| Compound | Symmetry | Case | Method | Remark | Result | lab value |
|---|---|---|---|---|---|---|
| zirconium disilicide | Cmcm | (010)-oriented surface, outer planes as cut: Zr/Si/Si/Zr at depths of 0.0/0.8/2.3/3.1 Å, axes: 3.7 × 14.8 × 3.7 Å | r²SCAN+rVV10//rev-vdW-DF2 | not checked against measurements | work function 3.4 eV | ZrSi2 (Cmcm): work function = 3.9 eV |
| scandium monosilicide | Cmcm | (021)-oriented surface, outer planes as cut: Si/Si/Sc/Sc at depths of 0.0/0.5/1.6/1.8 Å, axes: 4.0 × 9.9 × 3.7 Å | r²SCAN+rVV10//rev-vdW-DF2 | not checked against measurements | work function 5.0 eV | - |
| Ir(111) with Zr in a quarter of its top layer | - | - | RPBE | the added element's arrangement is assumed | work function 4.5 eV | - |
| dinickel silicide | Pnma | (001)-oriented surface, outer planes as cut: Ni/Si/Ni/Ni at depths of 0.0/0.6/1.0/1.9 Å, axes: 5.0 × 3.7 × 7.0 Å | rev-vdW-DF2 | not checked against measurements | work function 4.9 eV | Ni2Si (Pnma): work function = 4.94 eV |
| WSi2 | - | (310) surface, C11b structure, unreconstructed, vicinal to (110) | r²SCAN+rVV10 on rescaled PBEsol geometries | not checked against measurements | work function 4.8 eV | - |
| cobalt disilicide | Fm-3m | (310)-oriented surface | optB88-vdW//rev-vdW-DF2 | not checked against measurements | work function 4.8 eV | CoSi2 (Fm-3m): work function = 4.4 eV (approximate mid-value of reported values) |
| Mo5Si3 | I4/mcm | (110) surface, outer planes as cut: Mo2/Si/Mo2/Si2 at depths of 0.0/0.9/1.0/2.1 Å, axes: 9.7 × 9.7 × 4.9 Å | RPBE//rev-vdW-DF2 | not checked against measurements | work function 4.2 eV | - |
| nickel monoaluminide | Pm-3m | (111)-oriented surface, outer planes as cut: Ni/Al/Ni/Al at depths of 0.0/0.8/1.7/2.5 Å | optB88-vdW//rev-vdW-DF2 | not checked against measurements | work function 4.6 eV | NiAl (Pm-3m): work function = 4.8 eV (single crystal, (110) face) |
| niobium(IV) carbide | Fm-3m | (211)-oriented surface, 15.6 Å slab, relaxed in the 1×1 cell, a cut that shares one atomic plane's atoms between the two sides, with C outermost on one side and Nb on the other | DFT-r2SCAN | may depend on the slab's thickness; r2SCAN probably overstates the clean faces' magnetism | work function (on the side cut with C outermost) 4.8 eV; work function (on the side cut with Nb outermost) 3.9 eV | - |
| Ru(0001) with 1/4 ML of substitutional Ge in the topmost layer | - | - | RPBE | the added element's arrangement is assumed | work function 4.5 eV | - |
| two layers of pseudomorphic Mo on W(110) | - | - | r²SCAN+rVV10 | the added element's arrangement is assumed | work function 4.6 eV | - |
| one layer of pseudomorphic Ru on Mo(110) | - | - | DFT-PBEsol | the added element's arrangement is assumed | work function 4.6 eV | - |
| iridium monosilicide | Pnma | (102)-oriented surface, outer planes as cut: Si/Ir/Ir/Si at depths of 0.0/0.6/1.1/1.7 Å, axes: 5.6 × 3.3 × 6.3 Å | rev-vdW-DF2 | not checked against measurements | work function 5.1 eV | IrSi (Pnma): work function = 5.08 eV (photoemission in UHV) |
| copper | Fm-3m | cleavage along a (111) plane doped with Zn at Cu sites, 4.52 Zn per nm² or 1 per 4 primitive cells of the plane, neutral cell, cut between atomic planes 2.06 Å apart, with Zn on the relaxed surface after cleaving | DFT-r2SCAN | - | work function (of the face with Zn) 4.8 eV | - |
| nickel monosilicide | Pnma | (111)-oriented surface, outer planes as cut: Ni/Ni/Si/Ni at depths of 0.0/0.3/1.0/1.2 Å, axes: 5.2 × 3.4 × 5.6 Å | optB88-vdW//rev-vdW-DF2 | not checked against measurements | work function 4.7 eV | NiSi (Pnma): work function = 4.84 eV (approximate value) |
| AlPd | P2_13 | (210)-oriented surface, outer planes as cut: Pd/Al/Al/Pd at depths of 0.0/0.1/0.2/0.3 Å | optB88-vdW//rev-vdW-DF2 | not checked against measurements | work function 4.6 eV | - |
| molybdenum disilicide | I4/mmm | (001)-oriented surface, outer planes as cut: Si/Mo/Si/Si at depths of 0.0/1.3/2.6/3.9 Å, axes: 3.2 × 3.2 × 7.9 Å | r²SCAN+rVV10//rev-vdW-DF2 | not checked against measurements | work function 4.7 eV | MoSi2 (I4/mmm): work function = 4.73 eV |
| Rh2Si | Pnma | (111)-oriented surface, outer planes as cut: Si/Rh/Rh/Rh at depths of 0.0/0.6/0.8/1.0 Å, axes: 5.5 × 3.9 × 7.4 Å | rev-vdW-DF2 | not checked against measurements | work function 5.0 eV | - |
| zirconium trialuminide | I4/mmm | (110)-oriented surface, outer planes as cut: Al2Zr2/Al4/Al2Zr2/Al4 at depths of 0.0/1.4/2.8/4.3 Å, axes: 4.0 × 4.0 × 17.3 Å | RPBE//rev-vdW-DF2 | not checked against measurements | work function 3.8 eV | ZrAl3 (phase not stated): work function = 3.31 eV (1400 K, approximate) |
| aluminum | Fm-3m | cleavage along a (111) plane doped with Sc at Al sites, 3.63 Sc per nm² or 1 per 4 primitive cells of the plane, neutral cell, cut between atomic planes 2.30 Å apart, with Sc on the relaxed surface after cleaving | DFT-r2SCAN | - | work function (of the face with Sc) 3.9 eV | - |
| nickel disilicide | Fm-3m | (100)-oriented surface, outer planes as cut: Ni/Si2/Ni/Si2 at depths of 0.0/1.4/2.7/4.1 Å | optB88-vdW//rev-vdW-DF2 | not checked against measurements | work function 4.5 eV | NiSi2 (Fm-3m): work function = 5.03 eV |
| cobalt monosilicide | P2_13 | (201)-oriented surface, outer planes as cut: Si/Si/Si/Co at depths of 0.0/0.4/0.6/0.8 Å | optB88-vdW//rev-vdW-DF2 | not checked against measurements | work function 4.9 eV | CoSi (P213): work function = 4.87 eV (polycrystal) |
| palladium silicide | P-62m | (10-10)-oriented surface, outer planes as cut: Pd/Pd2Si/Pd/Si at depths of 0.0/1.5/3.0/3.4 Å | optB88-vdW//rev-vdW-DF2 | not checked against measurements | work function 4.6 eV | Pd2Si (P-62m): work function = 5.1 eV |
| Ni2Al3 | P-3m1 | (11-21) surface, outer planes as cut: Ni/Al/Al/Ni at depths of 0.0/0.4/0.9/1.3 Å, axes: 4.0 × 4.0 × 4.9 Å | RPBE//rev-vdW-DF2 | not checked against measurements | work function 4.1 eV | - |